Computed values

When a 2D sheet of 1T-titanium ditelluride (2 layers) is calculated with PBEsol, the E$_{vac}$ − E$_{F}$ is 4.95 eV. Experiment gives TiTe2 (1T-CdI2 type, P-3m1) a work function of 5.5 eV ((001) face, very-low-energy electron diffraction).